DFT results

| crystal | space group | system | theory | remark | result | measured |
|---|---|---|---|---|---|---|
| trigonal Se | P3221 | +2.4% biaxial strain in the (0001) plane | PBE+D3(BJ) | - | volume 25.3 Å³ per atom | unstrained Se (P3221): volume 27.10 Å³/atom (diffraction) |
| Sc₂Si₃N₄O₃ | P4̄2₁m | - | DFT (PBE) | without LO-TO splitting | highest zone-center phonon 1059 cm⁻¹ | - |
| BePbSTe | R3m | uniaxial strain ε = -2.4% along [112̄0] | rev-vdW-DF2 | - | volume 23.0 Å³ per atom | - |
| ordered In₀.₅Al₀.₅N | P3m1 | - | DFT (PBE) | - | calculated band gap 0.88 eV | In0.5Al0.5N (alloy, wurtzite, P63mc): optical gap 2.56 eV (film, sputtered on sapphire, degenerate n-type 10^20-10^21 cm-3, Burstein-Moss shifted) |